Simulation summary

- δ-tungsten mononitride (P-6m2, no. 187), (11-20) surface plane, 7.2 Å slab: GGA-PBE average DOS within approximately ±0.2 eV of the Fermi level 0.636 states/eV per atom
- tetragonal TaTe4 (tantalum tetratelluride) (P4/mcc, no. 124), (110) surface plane, 9.4 Å slab: GGA-PBEsol workfunction 4.11 eV
- tetragonal ordered KBr0.5Cl0.5 (P4/mmm, no. 123), neutral point defect V_Br, 32 atoms/cell: r²SCAN net spin magnetic moment per cell 1 μB, maximum local spin moment 0.011 μB
- CdMgSTe (P3m1), (11-20) surface, 6.5 Å film: GGA-PBEsol electron affinity χ 3.76 eV
- CsGaS2-mC16: GGA-PBE unit cell dimension a 7.732 angstrom, length of lattice vector b 12.39 angstrom, c 6.007 angstrom, calculated density 3.342 g cm⁻³, mean nearest-neighbour distance 2.675 angstrom, lattice parameter β (conventional cell) 112.9 deg; vs observed: a = 10.572, b = 10.571, c = 16.085 Å (monoclinic TlGaSe2 type, layered, single crystal, 293 K, single-crystal XRD, on the paper's own axes)
- CuNi, (101) film, approximately 8 Å thick, {111} in cubic notation, with ruthenium replacing the outermost copper: DFT-LDA workfunction 5.68 eV
- hexagonal ordered In0.25Al0.75 (P6_3/mmc, no. 194), (0001) surface plane, 5.1 Å slab: PET-OMAD-S (machine-learned potential) surface energy σ 0.60 J m-2
- HfTi2NbN4 (C2/m), (010) surface, 7.6 Å film: GGA-PBEsol computed bandgap 0.00 eV
- TaWS4 (Pmma), sheet, 1 layer: WC+SOC computed bandgap 0.00 eV
- Bi2Sb2Se3Te3 (Cm): GGA-PBE formation energy from the elements -0.25 eV/atom
- CdHgSeTe (P3m1), neutral Se vacancy, 36-atom cell: HSE computed largest spacing between adjacent energy levels near the Fermi level 0.942 eV, computed highest occupied to lowest unoccupied eigenvalue gap 0.942 eV
- rhombohedral ordered Ge0.9Si0.1 (R3m, no. 160), point defect Al_Si, 1/4 substitution: GGA-PBEsol unit cell dimension a 3.998 angstrom, c 49.05 angstrom, average bond length at the dopant site (4 nearest neighbors) 2.451 angstrom, ΔV_atom/V_atom 0.594 %